At the DFT (r2SCAN) level, Si4C3Ge (#25) shows a lattice parameter a of 3.155 Å, a b of 6.712 Å and a lattice constant c of 4.663 Å.

According to DFT-PBEsol, Li4AgCuSb2 (#160) has a calculated electronic band gap of 0.38 eV.

According to HSE06@PBE, a sheet of GeS has a calculated electronic band gap of 2.34 eV.

According to DFT-PBE, Ge2SiCN4O2 (#1) has an electron effective mass m* of 0.60 m0.

According to RPBE, the (100) C54 titanium digermanide surface (#70) (5.1 Å film) has a mean density of states in a window of roughly ±0.2 eV centred on E_F of 0.489 states/eV per atom.

According to PBE+rVV10L, a 2D sheet of SnBiSbTe4 (#160) (1 layer) has a cleavage energy of 0.30 J/m².

According to DFT-PBEsol, the (11-20) Al2CS surface (#160) (3.4 Å film) has a specific surface energy of 0.92 J/m².

According to DFT-PBEsol, the (11-20) Be3ZnS2Se2 surface (#160) (7.2 Å film) has an E_vac − E_VBM of 5.96 eV.

In experiments on K2S3 (Cmc21), the formation enthalpy is -467 kJ/mol (at 298 K, from a table of recommended values). At the DFT-PBE level, K2S3 (Cmc21) shows an E_f of -0.81 eV per atom.

According to DFT-PBE, the (010) CoFe surface (#65) (12.1 Å film) has a total magnetic moment per atom of 2.25 Bohr magnetons per atom.

At the HSE06@PBE level, a (001) film of InTaO4 (about 8 Å thick) shows a calculated electronic band gap of 4.31 eV.

At the DFT-PBEsol level, the (0001) Pt2Si3 surface (#194) (12.0 Å film) shows an average nearest-neighbor distance of 2.428 Å, a distance between the top and bottom atomic planes of the slab of 10.01 Å and a shortest interatomic distance of 2.346 Å.

According to PET-OMAD-S (machine-learned potential), the Br(Te) defect in hafnium silicon telluride (#129) (1 in 8) (remark: doubtful: it includes the strain energy of another functional's geometry) has a substitution energy E_sub of -0.55 eV.

According to DFT (r2SCAN), the (100) TaNbN2 surface (#44) (8.7 Å film) has a work function Φ of 4.38 eV.

At the DFT-PBEsol level, TiRuO4 (#65) shows a mean density of states in a window of roughly ±0.2 eV centred on E_F of 0.569 states/eV per atom, a spin polarization near the Fermi level of -36.64 % and a largest on-site spin moment of 0.782 Bohr magnetons.

When RuP2 (Pnnm) is measured, the volume is 14.42 Å³/atom (diffraction). At the CHGNet 0.3.0 (machine-learned potential) level, marcasite ruthenium diphosphide shows a mean atomic volume of 15.0 Å³ per atom.

According to DFT (LDA), the neutral Sc(Ge) defect (next to 4 Ga, 2 Ge, 4 Sc and 2 Zr) in ScZrGa2Ge2 (#38) (36-atom cell, from the pure elements) (remark: doubtful: it includes the strain energy of another functional's geometry) has an E_form of 0.10 eV.

According to DFT-PBE, the Te(Sb) defect (site 1 of 2) in Ga3AsSb2 (#156) (1 in 8) has a substitution energy E_sub of 0.07 eV.

At the DFT-PBE level, a 2D sheet of vanadium disulfide shows a work function Φ of 5.40 eV.

At the DFT-PBEsol level, the (100) YSc2InN4 surface (#139) (7.0 Å film) shows an electron affinity χ of 2.81 eV.

At the DFT (LDA) level, MnTiSb2 (#164) shows a total magnetic moment per atom of 0.85 Bohr magnetons per atom.

At the DFT-PBE level, the Bi(Si) defect in disilicon dinitride oxide (#36) (1 in 12) shows a net spin magnetisation per cell of 0.999 Bohr magnetons and a largest on-site spin moment of 0.238 Bohr magnetons.

According to DFT-PBE, the Cd(Al) defect in AlGaP2 (#115) (1 in 8) (remark: doubtful) has a substitution energy E_sub of 1.96 eV.

According to DFT (LDA), the Ga(Mg) defect in MgHgS2 (#160) (1 in 7) has a lattice parameter a of 4.078 Å and a change in cell volume per atom of 0.557 %.